DFT results

Formula, Space group, Case, Functional, Remark, Result, measured
Ga1 Mn1 Si1, "I4/mmm, No. 139", under biaxial strain of +2% in the (001) plane, DFT-LDA, -, average volume per atom 13.1 Å³ per atom, -
Mo5 Nb2 Ti1, "I4/mmm, No. 139", -, GGA-PBEsol, -, D(E) averaged from about 0.2 eV below to about 0.2 eV above E_F 0.740 states/eV per atom; G_Hill 89.73 GPa; Young's modulus (Voigt–Reuss–Hill average) 238.8 GPa; C11 406.2 GPa; C12 151.0 GPa; C13 148.6 GPa, -
Ge1 Te2, "P2₁/c, No. 14", -, rVV10, -, average volume per atom 33.1 Å³ per atom, -
As2 Ru3, "P-3m1, No. 164", -, rMS-RPBEl, -, D(E) averaged from about 0.2 eV below to about 0.2 eV above E_F 0.638 states/eV per atom, -
Pt2 Si1, "Immm, No. 71", lattice fixed to that of Cu₂Si, r2SCAN meta-GGA, -, calculated E_gap 0.00 eV, -
LiO, P-6m2, -, GGA-PBEsol, without LO-TO splitting, highest-frequency Γ mode without LO–TO splitting 839 1/cm, "LiO (P63/mmc): highest zone-centre phonon = 790 cm⁻¹ (powder, Raman)"
ordered Zn₀.₅Cd₀.₅O₂, "P2₁/c, No. 14", -, optPBE-vdW, -, average volume per atom 11.6 Å³ per atom, -
Ni1 P1 Ti1, "P6₃/mmc, No. 194", -, HSE06 hybrid DFT, -, average volume per atom 12.9 Å³ per atom, -
Cs3SeO4H, P-43m, -, r2SCAN meta-GGA, without LO-TO splitting, highest-frequency Γ mode without LO–TO splitting 842 1/cm, -
LaYMo2N6, Amm2, -1.5% biaxial strain in the (010) plane, HISS, -, calculated E_gap 1.86 eV, -
ordered In₀.₅Al₀.₅N, "Pmn2₁, No. 31", uniaxial strain ε = +0.8% along [010], r2SCAN meta-GGA, -, calculated direct band gap 1.448 eV, "In0.5Al0.5N (alloy, wurtzite, P63mc): optical gap = 2.56 eV (film, sputtered on sapphire, degenerate n-type 10^20-10^21 cm-3, Burstein-Moss shifted)"
As1 Cd4 Cs1 P2, "P4/mmm, No. 123", -, r2SCANh, -, average volume per atom 27.0 Å³ per atom, -